Simulation summary

crystal; symmetry; system; method; remark; result; observed
AuTa; Cmme; -; r²SCAN; -; "cell length a 3.826 Å; lattice parameter b 4.246 Å; c-axis length 8.666 Å; ρ_calc 17.83 g/cm^3; ⟨d_NN⟩ 2.835 Å; shortest Ta nearest-neighbour distance 2.835 Å"; -
Ag2CaBaAs2; P-3m1; -; r²SCAN; -; atomic volume 24.9 A^3/atom; -
ZnHgCdSe3; P3m1; -; PET-MAD-S 1.6 (machine-learned potential); -; "VRH shear modulus G 17.54 GPa; Hill-averaged Young's modulus 47.18 GPa; C11 75.49 GPa; C12 36.72 GPa; C13 35.19 GPa; C33 91.69 GPa"; -
Co2YSi2; I4/mmm; same cell size and shape as YAu2Si2; r²SCAN; -; "⟨d_NN⟩ 2.544 Å; mean bond length between the Co site and its 4 nearest neighbours 2.350 Å"; -
Al6Ga2Fe; P-62m; -; AM05; -; atomic volume 15.3 A^3/atom; -
AuFe4Nb; F-43m; same cell size and shape as ZrFe4Au; r²SCAN; -; "density of states within about 0.2 eV of the Fermi energy 0.817 states/eV per atom; spin polarization around the Fermi energy -37.77 %; maximum local spin moment 2.740 μB"; -
Ag4IClBr2; I-4; -; r²SCAN; -; Debye temperature Θ_D from the average sound velocity 78.83 K; -
YHBr2; P63/mmc; +2.4% biaxial strain in the (0001) plane, other dimensions held; LDA; -; calculated direct gap E_g,dir 3.164 eV; -
ZnCd5SeS3Te2; Cm; -; HSE06; -; "ρ_calc 5.204 g/cm^3; ⟨d_NN⟩ 2.548 Å; cell length a 15.87 Å; lattice parameter b 4.304 Å; c-axis length 10.24 Å; conventional-cell β 105.1 degrees"; -
VCdInBr6; P312; -; HSE06; -; net magnetization 0.23 μB per atom; -
Sn3AgCa; I4mm; -; AM05+U+SOC; -; density of states within about 0.2 eV of the Fermi energy 0.362 states/eV per atom; -
Ti2Pt2GeSi; R3m; -; r²SCAN; -; hole conductivity effective mass (directional harmonic mean) 0.655 m_0; -
Cu4RuTi3; P4/mmm; -; AM05; -; "density of states within about 0.2 eV of the Fermi energy 0.554 states/eV per atom; maximum local spin moment 0.010 μB"; -
P; P2/m; under uniaxial strain of +0.5% in the [010] direction; r²SCAN+D3(BJ); -; atomic volume 19.9 A^3/atom; unstrained P (Cmce): volume 19.03 Å³/atom (293 K, diffraction)
WVS2Te2; P3m1; -; vdW-DF2; -; net magnetization 0.14 μB per atom; -
monoclinic NbAlO4; -; (001) in-plane biaxial strain of -1%; r²SCAN; without LO-TO splitting; top zone-centre optical mode 937 1/cm; -